Lattice constant a: calculated and measured

### Mo3Ni2N (P4132)
| source | value | notes |
|---|---|---|
| r2SCAN | 6.609 Å | calculated |
| experiment | 6.634 Å | diffraction |

### Lu2O2Se (P-3m1)
| source | value | notes |
|---|---|---|
| r2SCAN | 3.742 Å | calculated |
| PBEsol | 3.716 Å | calculated |
| HSE06 | 3.759 Å | calculated |
| experiment | 3.741 Å | single crystal, 100 K, single-crystal X-ray diffraction |

### α-Cs3Sb2Cl9 (P321)
| source | value | notes |
|---|---|---|
| LAK | 7.586 Å | calculated |
| PBE | 7.823 Å | calculated |
| AM05 | 7.892 Å | calculated |
| r2SCAN | 7.664 Å | calculated |
| PBEsol | 7.525 Å | calculated |
| experiment | 7.633 Å | diffraction |

### tetragonal LaOCl (P4/nmm)
| source | value | notes |
|---|---|---|
| LDA | 4.034 Å | calculated |
| r2SCAN | 4.118 Å | calculated |
| HSE06 | 4.106 Å | calculated |
| PBE | 4.129 Å | calculated |
| PBEsol | 4.072 Å | calculated |
| experiment | 4.119 Å | - |
| experiment | 4.12 Å | 298 K, X-ray powder diffraction |
| experiment | 4.11 Å | PbFCl type |
| experiment | 4.12 Å | 293 K, diffraction |

### PuNi3-type ThFe3
| source | value | notes |
|---|---|---|
| r2SCAN | 5.194 Å | calculated |
| experiment | 5.22 Å | PuNi3 type |
| experiment | 5.21 Å | hexagonal |
| experiment | 5.181 Å | diffraction |

### CsUF6 (R-3)
| source | value | notes |
|---|---|---|
| PBEsol | 8.039 Å | calculated |
| experiment | 8.04 Å | rhombohedral |

### Er4NiCd (F-43m)
| source | value | notes |
|---|---|---|
| PBE | 13.36 Å | calculated |
| experiment | 13.333 Å | Guinier powder X-ray diffraction |

### RbZnF3 (Pm-3m)
| source | value | notes |
|---|---|---|
| LDA | 4.035 Å | calculated |
| experiment | 4.11 Å | cubic perovskite, low-temperature phase |
| experiment | 4.122 Å | - |